RbSn (I41/acd): calculated and measured properties

Volume: measured: 41.50 Å³/atom (295 K, diffraction) | calculated: HSE06 hybrid DFT 42.83 Å³/atom; r2SCAN meta-GGA 42.38 Å³/atom